{"formula": "trigonal La1 O6 Sb1 Ti1", "sg": "P312, trigonal", "xc": "HSE06", "electronic permittivity": 3.96, "refractive index": 1.99, "birefringence": 0.151, "reflectance below the gap": 0.110, "electronic polarisability [Å³ per formula unit]": 14.5}
{"formula": "rhombohedral F6 Pd1 Sn1", "sg": "R3̄, rhombohedral", "xc": "r²SCAN and HSE06", "static dielectric constant": 5.1}
{"formula": "rhombohedral Pt3 Sn4", "sg": "R3̄m, rhombohedral", "xc": "PBEsol + spin-orbit coupling", "plasma energy (a) [eV]": 6.3, "plasma energy (c) [eV]": 4.2}
{"formula": "orthorhombic Ba1 Ga2 Te4", "sg": "Cccm, orthorhombic", "case": "valence-band holes", "xc": "HSE06 + spin-orbit coupling", "highest power factor over relaxation time (300 K) [×10¹⁰ W/(m K² s)]": 6.4, "highest power factor over relaxation time (600 K) [×10¹⁰ W/(m K² s)]": 19, "highest power factor over relaxation time (900 K) [×10¹⁰ W/(m K² s)]": 31}
{"formula": "Li2ZnSiO4", "sg": "P21/c", "xc": "r2SCAN", "vibrational free energy (50 K) [meV/atom]": 83, "vibrational free energy (100 K) [meV/atom]": 83, "vibrational free energy (200 K) [meV/atom]": 76, "vibrational free energy (298 K) [meV/atom]": 64, "vibrational free energy (600 K) [meV/atom]": -6, "vibrational free energy (1000 K) [meV/atom]": -153}
{"formula": "tetragonal As1 Ga4 Sb3", "sg": "I4̄2m, tetragonal", "case": "conduction-band electrons", "xc": "HSE06 + spin-orbit coupling", "Seebeck coefficient at 600 K (doping 1e+18 per cm³) [μV/K]": -416, "Seebeck coefficient at 600 K (doping 1e+19 per cm³) [μV/K]": -233, "Seebeck coefficient at 600 K (doping 1e+20 per cm³) [μV/K]": -104}
{"formula": "trigonal Pt1 S1 Se1", "sg": "P3m1, trigonal", "case": "conduction-band electrons", "xc": "HSE06 + spin-orbit coupling", "Seebeck coefficient at 900 K (doping 1e+18 per cm³) [μV/K]": -214, "Seebeck coefficient at 900 K (doping 1e+19 per cm³) [μV/K]": -444, "Seebeck coefficient at 900 K (doping 1e+20 per cm³) [μV/K]": -347, "Seebeck coefficient at 900 K (doping 1e+21 per cm³) [μV/K]": -175}
{"formula": "botallackite (Cu₂(OH)₃Cl)", "xc": "r²SCAN+rVV10", "nearest neighbours (O–H) [Å]": 0.97, "nearest neighbours (Cu–O) [Å]": 1.91, "nearest neighbours (H–Cl) [Å]": 2.24}
{"formula": "monoclinic P1 Rh1 Sb1", "sg": "P2₁/c, monoclinic", "xc": "r²SCAN + spin-orbit coupling", "remark": "The undoped crystal's own electrons and holes change the coefficient by 10 μV/K or more up to 10¹⁸ per cm³ at 600 K and up to 10¹⁹ at 900 K, and the second set's often at heavier doping and lower temperature too. Those values hang on the gap, and on giving electrons and holes the same relaxation time. r2SCAN usually makes a gap too narrow. HSE06 gives these bands a gap of 0.71 eV", "undoped conductivity over relaxation time (third, 300 K) [×10¹⁸ per Ω m s]": 0.00011, "undoped conductivity over relaxation time (third, 600 K) [×10¹⁸ per Ω m s]": 0.052, "undoped conductivity over relaxation time (third, 900 K) [×10¹⁸ per Ω m s]": 0.61}
{"formula": "Ge5Se4S", "sg": "C2/m", "xc": "HSE06 + spin-orbit coupling", "undoped Seebeck coefficient with scattering by density of states (300 K) [μV/K]": 258, "undoped Seebeck coefficient with scattering by density of states (600 K) [μV/K]": 161, "undoped Seebeck coefficient with scattering by density of states (900 K) [μV/K]": 122}
{"formula": "tetragonal Cr1 Ge1 Nb1 O6", "sg": "P4₂nm, tetragonal", "xc": "r²SCAN+U and HSE06", "static dielectric constant": 21.2}
{"formula": "orthorhombic Al2 Ca1 S4", "sg": "Fddd, orthorhombic", "case": "T/K = 600", "xc": "r2SCAN", "median free path (heat carriers) [nm]": 10, "median speed (heat carriers) [km/s]": 3.2, "median lifetime (heat carriers) [ps]": 2.9}
{"formula": "triclinic Co1 O24 P6 Sn2 Ti3", "sg": "P1, triclinic", "xc": "HSE06", "electronic permittivity": 3.45, "refractive index": 1.86, "birefringence": 0.032, "reflectance below the gap": 0.090, "electronic polarisability [Å³ per formula unit]": 50.4}
{"formula": "tetragonal Ba1 Mo1 O4", "sg": "I4₁/amd, tetragonal", "case": "valence-band holes", "xc": "r²SCAN + spin-orbit coupling", "highest power factor over relaxation time (300 K) [×10¹⁰ W/(m K² s)]": 24, "highest power factor over relaxation time (600 K) [×10¹⁰ W/(m K² s)]": 32, "highest power factor over relaxation time (900 K) [×10¹⁰ W/(m K² s)]": 31}
{"formula": "tetragonal Ga1 In1 S2", "sg": "I4/mcm, tetragonal", "case": "conduction-band electrons", "xc": "r²SCAN + spin-orbit coupling", "remark": "The undoped crystal's own electrons and holes change the coefficient by 10 μV/K or more up to 10¹⁹ per cm³ at 300 K, up to 10²⁰ at 600 K and up to 10²⁰ at 900 K, and the second set's often at heavier doping and lower temperature too. Those values hang on the overlap, and on giving electrons and holes the same relaxation time. r2SCAN can close a real gap. HSE06 gives these bands no gap", "highest power factor over relaxation time (300 K) [×10¹⁰ W/(m K² s)]": 1.7, "highest power factor over relaxation time (600 K) [×10¹⁰ W/(m K² s)]": 6.6, "highest power factor over relaxation time (900 K) [×10¹⁰ W/(m K² s)]": 14}
{"formula": "D022 VPd3", "sg": "I4/mmm", "case": "V 2p core level, reference: vanadium, in space group 229", "xc": "r2SCAN", "binding energy from the Fermi level [eV]": 511.91, "binding energy shift [eV]": -0.19, "initial state part of the shift [eV]": 0.82, "screening part of the shift [eV]": -1.01}
{"formula": "monoclinic P1 Ru1 Se1", "sg": "P2₁/c, monoclinic", "case": "valence-band holes", "xc": "r²SCAN + spin-orbit coupling", "remark": "The undoped crystal's own electrons and holes change the coefficient by 10 μV/K or more up to 10¹⁹ per cm³ at 600 K and up to 10²⁰ at 900 K, and the second set's often at heavier doping and lower temperature too. Those values hang on the gap, and on giving electrons and holes the same relaxation time. r2SCAN usually makes a gap too narrow. HSE06 gives these bands a gap of 0.81 eV", "Seebeck coefficient at 600 K (doping 1e+18 per cm³) [μV/K]": 151, "Seebeck coefficient at 600 K (doping 1e+19 per cm³) [μV/K]": 300, "Seebeck coefficient at 600 K (doping 1e+20 per cm³) [μV/K]": 188, "Seebeck coefficient at 600 K (doping 1e+21 per cm³) [μV/K]": 80}
{"formula": "MnAlCr4S8", "sg": "F-43m", "case": "at 600 K", "xc": "r2SCAN", "frequency below which heat is carried (50%) [cm-1]": 55, "frequency below which heat is carried (90%) [cm-1]": 164}
{"formula": "rhombohedral Ba3 Ir1 Mn2 O9", "sg": "R3̄m, rhombohedral", "xc": "r²SCAN+U", "rms displacement along one axis at 298 K (Ba) [Å]": 0.086, "rms displacement along one axis at 298 K (Mn) [Å]": 0.061, "rms displacement along one axis at 298 K (Ir) [Å]": 0.062, "rms displacement along one axis at 298 K (O) [Å]": 0.086}
{"formula": "alpha-PbO2-type GeO2", "sg": "Pbcn", "xc": "r2SCAN", "theoretical band gap [eV]": 2.81, "experiment": "GeO2 (rutile, P42/mnm): band gap = 4.68 eV (10 K, optical absorption)"}
{"formula": "Ag3CrO4F", "sg": "P-43m", "case": "holes", "xc": "HSE06 + spin-orbit coupling", "Seebeck coefficient at 600 K (doping 1e+18 per cm³) [μV/K]": 718, "Seebeck coefficient at 600 K (doping 1e+19 per cm³) [μV/K]": 520, "Seebeck coefficient at 600 K (doping 1e+20 per cm³) [μV/K]": 323, "Seebeck coefficient at 600 K (doping 1e+21 per cm³) [μV/K]": 142}
{"formula": "rhombohedral Hf1 La2 O6 Sr1", "sg": "R3, rhombohedral", "xc": "r2SCAN", "rms displacement at 298 K (O, c) [Å]": 0.102, "rms displacement at 298 K (O, perpendicular to c) [Å]": 0.090}
{"formula": "orthorhombic O6 Sr1 V2", "sg": "Pnma, orthorhombic", "xc": "r2SCAN", "specific heat at 300 K [J/(g K)]": 0.589}
{"formula": "monoclinic F1 Fe1 Nb1 O3", "sg": "P2₁/m, monoclinic", "case": "T/K = 300", "xc": "r²SCAN+U", "median free path (heat carriers) [nm]": 11, "median speed (heat carriers) [km/s]": 3.1, "median lifetime (heat carriers) [ps]": 2.9}
{"formula": "trigonal As1 B1 O5 Pb1", "sg": "P3₁, trigonal", "xc": "r2SCAN", "largest shear thickness coupling k2 [%]": 0.5, "largest clamped film e31f [C/m²]": 0.29, "largest harvesting figure [GPa]": 0.52}
{"formula": "orthorhombic Cs2 P2 Si1", "sg": "Ibam, orthorhombic", "xc": "r²SCAN+rVV10", "energy above hull [meV/atom]": 0.0, "cohesive energy [eV/atom]": 3.34, "density [g/cm³]": 3.65}
{"formula": "CaCrP2O7", "sg": "P-1", "case": "at 300 K", "xc": "r²SCAN+U", "lattice thermal conductivity within one 100 nm grain (a) [W/(m K)]": 2.8, "lattice thermal conductivity within one 100 nm grain (b) [W/(m K)]": 3.9, "lattice thermal conductivity within one 100 nm grain (c) [W/(m K)]": 2.2}
{"formula": "Th3P4", "sg": "I-43d", "case": "electrons", "xc": "HSE06 + spin-orbit coupling", "Seebeck coefficient at 900 K (doping 1e+18 per cm³) [μV/K]": -140, "Seebeck coefficient at 900 K (doping 1e+19 per cm³) [μV/K]": -275, "Seebeck coefficient at 900 K (doping 1e+20 per cm³) [μV/K]": -170, "Seebeck coefficient at 900 K (doping 1e+21 per cm³) [μV/K]": -81}
{"formula": "trigonal As1 Ni1 O6 Sb1", "sg": "P3̄1c, trigonal", "case": "T/K = 300", "xc": "r²SCAN+U", "lattice thermal conductivity (a) [W/(m K)]": 15, "lattice thermal conductivity (b) [W/(m K)]": 15, "lattice thermal conductivity (c) [W/(m K)]": 9.3}
{"formula": "Sr5CaS6", "sg": "C2/m", "case": "at 300 K", "xc": "r²SCAN+rVV10", "lattice thermal conductivity (a) [W/(m K)]": 7.7, "lattice thermal conductivity (b) [W/(m K)]": 7.4, "lattice thermal conductivity (c) [W/(m K)]": 7.9}
{"formula": "BaAu2S2", "sg": "I41/amd", "xc": "r²SCAN+rVV10", "highest phonon frequency [cm-1]": 362, "highest longitudinal phonon frequency at gamma [cm-1]": 362, "mean phonon frequency [cm-1]": 150, "Debye temperature of the mean phonon frequency [K]": 287, "widest phonon gap [cm-1]": 82, "zero point energy [meV/atom]": 27.8}
{"formula": "monoclinic K1 N1 O2", "sg": "Cm, monoclinic", "xc": "r2SCAN", "remark": "signs depend on the cell's orientation", "electrons' part of the Pockels coefficient (r42) [pm/V]": -0.55, "electrons' part of the Pockels coefficient (r21) [pm/V]": -0.50, "electrons' part of the Pockels coefficient (r62) [pm/V]": -0.62, "electrons' part of the Pockels coefficient (r11) [pm/V]": -0.05, "electrons' part of the Pockels coefficient (r13) [pm/V]": 0.43, "electrons' part of the Pockels coefficient (r23) [pm/V]": -0.46}